Simulation summary

ordered KI0.25Cl0.75 (Pm-3m, no. 221) / PBE+SOC / energy of formation: -2.02 eV per atom
rutile ZnF2 (P4_2/mnm, no. 136) / SevenNet-0 (machine-learned potential) / energy of formation: -2.28 eV per atom [measured: formation enthalpy = -764 kJ/mol, or -2.64 eV/atom (298 K, thermochemical tables)]
CSi7 (Pm, no. 6) / rSCAN (remark: doubtful: it includes the strain energy of another functional's geometry) / energy of formation: 0.16 eV per atom
MgCd2ZnHg2O6 (Cm, no. 8) / r2SCAN (remark: doubtful: it includes the strain energy of another functional's geometry) / energy of formation: -1.20 eV per atom
KTl2Li3I3Br3 (Cm, no. 8) / PET-MAD-S 1.6 (machine-learned potential) / energy of formation: -1.45 eV per atom
ScAlO3 (R3c, no. 161) / MACE-MPA-0 (machine-learned potential) / energy of formation: -3.39 eV per atom
Li2TaNbO6 (C2, no. 5) / PBE (remark: doubtful: it includes the strain energy of another functional's geometry) / energy of formation: -2.60 eV per atom
AgAlCl4 (C2/m, no. 12) / PBE+D3(BJ) / energy of formation: -1.22 eV per atom